When Mg3Hg2Se5 (I-4m2, tetragonal) is calculated with LAK (remark: doubtful: it includes the strain energy of another functional's geometry), the ΔEf is -0.86 eV atom⁻¹.

When Nb2CoCu (I4/mmm) (+1.5% uniaxial strain along [110]) is calculated with MACE-MPA-0 (machine-learned potential), the cell volume per atom is 14.7 Å^3/atom.

When MoAl8 (I4/mmm, tetragonal) is calculated with PET-OMat-S (machine-learned potential), the ΔEf is -0.07 eV atom⁻¹.

We ran HSE06+D3(BJ) on C16H22O8 (P-1, triclinic) (at 3 GPa) and found that its theoretical Eg (direct) is 3.804 eV and its mh* (harmonic average over directions) is 2.305 m_0.

We ran DFT (r2SCAN) on RuIr (Pmma, orthorhombic) and found that its electronic density of states near the Fermi level (within about 0.2 eV) is 0.895 states/eV per atom and its ⟨vF⟩ is 5.069 10⁵ m/s.

We ran MN12-SX on KLiAuAs (R3m, rhombohedral) and found that its theoretical band gap Eg is 0.00 eV.

When PuIr3B2 (P6/mmm, hexagonal) (+2.4% biaxial strain in the (0001) plane) is calculated with MACE-MPA-0 (machine-learned potential) (remark: without LO-TO splitting), the ω_max(Γ) is 616 cm⁻¹.

Measurements on Co2MnGa (Fm-3m) find a band gap of 0 eV (a metal, no gap). We ran DFT-PBEsol on Co2MnGa (P4/mmm, tetragonal) (started as P4/mmm (form 1)) and found that its theoretical band gap Eg is 0.00 eV.

When Mg4ZrTaFe2Rh8 (I4/mmm, tetragonal) is calculated with PBEsol+DMFT, the largest local d moment surviving at long times in the paramagnet is 2.983 μB and the maximum short-time (τ = 0) d-shell moment is 3.104 μB.

We ran r²SCAN+D3(BJ) on PS2 (C2, monoclinic) (on the lattice of AsS2) and found that its theoretical band gap Eg is 1.90 eV.

We ran DFT (r2SCAN) on Sr6SnSiO2 (P4/mmm, tetragonal) and found that its density is 4.417 g/cm^3, its nearest-neighbor distance averaged over all atoms is 2.757 Å, its unit-cell edge length a is 7.211 Å, its cell length c is 5.093 Å and its mean distance between the strontium site and the 2 closest atoms is 2.549 Å.

We ran hybrid DFT (HSE06) on corundum-type Mg4Ta2O9 (P-3c1, trigonal) (at 12 GPa) and found that its volume strain εV is -6.146 %.